First-principles data

According to r2SCAN+rVV10, MoPt2-type VNi2(001) surface (spin-unpolarized) has a work function of 5.01 eV. In experiments on Cu4Al3 (ζ), the density is 5.6 g/cm³. At the r²SCAN level, rhombohedral Cu4Al3 [R-3, rhombohedral] shows a density of 6.30 g/cm³, an energy above competing phases of 24 meV/atom, a cohesive energy of 3.98 eV/atom and a states at Fermi level of 0.15 per eV per atom. At the derived from HSE06, and from the study of a defect (r2SCAN, against HSE06's band edges, with one trapped carrier's self-interaction removed) level, the Pb(Bi) defect in monoclinic Bi2(SeO3)2(SeO4) [C2/c, monoclinic] shows a distance of the dopant's acceptor level from the nearer band edge of 1.22 eV. At the an estimate of Ce³⁺'s light (PBEsol ΔSCF and a learned potential's force constants, scaled to measurement) level, monoclinic BaGdCl5 [C2/c, monoclinic] shows an estimated energy of Ce³⁺'s 5d-4f emission of 3.40 eV.